Simulation summary

GaCdAgTe3 (space group Cm), (0 1 0) surface, 6.7 Å film
functional: rMS-RPBEl
electron affinity: 3.68 eV

Ga (space group Cmcm), (0 1 0) surface, 16.0 Å film
functional: LDA+SOC
density of states within about 0.2 eV of the Fermi level: 0.392 states/eV per atom

La6InPbGe (space group P-6)
functional: r2SCAN+SOC
volume: 32.7 Å³/atom

CaYAgS3 (space group P21/m), (100) surface, 7.3 Å film
functional: HISS
calculated smallest direct gap: 1.988 eV

Co2Fe3Mn2, (110)-oriented film, about 11 Å thick (on the ordered crystal's own axes), with Pt for the outermost Co
functional: DFT (r2SCAN)
density of states within about 0.2 eV of the Fermi level: 0.559 states/eV per atom
spin polarisation near the Fermi level: -38.42 %
largest spin moment on one atom: 3.878 μB

AlV4Se8 (space group F-43m), neutral Se self-interstitial (Se_i), 26-atom cell, from the pure elements
functional: DFT (PBEsol)
defect formation energy: 1.83 eV

double perovskite RuLa2NaO6, Mg at the Na position (Mg_Na), 1 in 4
functional: PET-OMat-S (machine-learned potential)
remark: not the ground state
substitution energy: -2.02 eV

Ni2PtCo3Fe4 (space group P4mm), (1 1 0) surface, 8.0 Å film
functional: hybrid DFT (HSE06)
density of states within about 0.2 eV of the Fermi level: 0.285 states/eV per atom
spin polarisation near the Fermi level: 9.70 %
largest spin moment on one atom: 3.401 μB

AlBN2 (space group C222), C at the N position (C_N) (next to 4 B), under +3% of biaxial strain in the (110) plane ({100} on the underlying cubic axes), 1 in 16
functional: DFT (LDA)
net spin moment of the cell: 0.998 μB
largest spin moment on one atom: 0.346 μB

ordered RhAs0.5Sb0.5 (space group P2_1/c), Bi at the As position (Bi_As), 25% Bi
functional: hybrid DFT (HSE06)
density of states within about 0.4 eV of the Fermi level: 0.308 states/eV per atom

Pb4Sn3S7 (space group R3m)
functional: hybrid DFT (HSE06)
calculated widest gap near the Fermi level: 0.493 eV
calculated gap between filled and empty levels: 0.493 eV

Al3NiY3Ge2 (space group P-62m)
functional: DFT (r2SCAN)
volume: 19.3 Å³/atom
measured: volume 19.31 Å³/atom (diffraction)

Ta2W2Se7Te (space group Pm), Fe substituting for Ta (next to 5 Se and 1 Te), 1 in 4
functional: r2SCAN+rVV10
substitution energy: 2.26 eV

Pt3Au (space group R-3m)
functional: hybrid DFT (HSE06)
density of states within about 0.4 eV of the Fermi level: 0.824 states/eV per atom

ZnAg2SiTe4 (space group I-42m), Ga at the Si position (Ga_Si), 1 in 5
functional: BEEF-vdW
remark: doubtful: it includes the strain energy of another functional's geometry
substitution energy: -0.78 eV

InNa5S4 (space group P2_1/m), neutral Na monovacancy (V_Na) (site 3 of 4), 40-atom cell, from the pure elements
functional: MACE-MPA-0 (machine-learned potential)
defect formation energy: 1.74 eV

CsNiCl3-type CoRbCl3, (11-20) surface, 10.4 Å film
functional: hybrid DFT (HSE06)
remark: doubtful: the cell's symmetry or starting geometry may have kept it from a lower structure
ionization energy: 7.14 eV

Nb2HfB4 (space group Immm), neutral Hf on the Nb site (Hf_Nb), 35-atom cell, from the pure elements
functional: DFT (r2SCAN)
defect formation energy: -0.06 eV

AgRuO4 (space group C2/c), neutral O monovacancy (V_O) (site 2 of 2), 24-atom cell, from the pure elements
functional: DFT (PBEsol)
defect formation energy: 1.77 eV

Ag3MgCa4 (space group P4/mmm), Au at the Ag position (Au_Ag) (site 2 of 3), 1 in 12
functional: DFT (r2SCAN)
substitution energy: -1.02 eV

Hf2STe3 (space group C2/m), sheet, 1 layer
functional: rVV10
work function: 4.88 eV

Y2SiSe (space group I41/amd), (110) surface, 8.1 Å film
functional: r2SCAN+SOC
remark: doubtful: it includes the strain energy of another functional's geometry
surface energy: 1.35 J/m2

Ni2CoRu (space group P-6m2)
functional: DFT (PBEsol)
density of states within about 0.2 eV of the Fermi level: 1.323 states/eV per atom
mean Fermi velocity: 2.554 10⁵ m/s
spin polarisation near the Fermi level: -36.41 %
largest spin moment on one atom: 1.779 μB

VBa2S4 (space group I4/mmm), (1 0 0) surface, 11.5 Å film
functional: DFT (PBEsol)
density of states within about 0.2 eV of the Fermi level: 0.355 states/eV per atom
spin polarisation near the Fermi level: 74.43 %
largest spin moment on one atom: 1.135 μB

Hf2S3 (space group C2/m), (0 1 0) surface, 21.2 Å film
functional: hybrid DFT (HSE06)
remark: doubtful: it includes the strain energy of another functional's geometry
surface energy: 0.68 J/m2

In2Ir (space group Fm-3m), (1 1 0) surface, 6.7 Å film
functional: DFT (r2SCAN)
surface energy: 1.10 J/m2

Ir3Ca5S12 (space group P-62m)
functional: DFT (PBEsol)
bulk modulus: 64 GPa

RhScLi2O4 (space group P2/m), Co at the Li position (Co_Li) (site 2 of 2), 1 in 8
functional: DFT (PBEsol)
calculated gap between filled and empty levels: 0.000 eV

Ni4Co4Fe (space group I4/mmm), (0 0 1) surface, 6.9 Å film
functional: hybrid DFT (HSE06)
calculated band gap: 0.00 eV

Ga4Ag2Sc3 (space group C2/m)
functional: DFT (r2SCAN)
volume: 18.2 Å³/atom

ZnAu4Ge (space group Fddd), (0 1 0) surface, 4.5 Å film
functional: DFT (r2SCAN)
work function: 4.90 eV

Zn5Be2S4Se3 (space group R3m), I at the Se position (I_Se) (site 1 of 3), 1 in 9
functional: hybrid DFT (HSE06)
substitution energy: 3.17 eV